Within DFT (PBEsol), ClCsHORb in P1 ((001) biaxial strain, ε = -0.75%) is found to have a volume of 26.1 Å³ per atom.

α-titanium in P63/mmc (-2% uniaxial deformation along [0001]) was studied in MS-PBEl, where its volume equals 17.3 Å³ per atom. In the lab, unstrained Ti (P63/mmc) shows a volume of 17.64 Å³/atom (diffraction).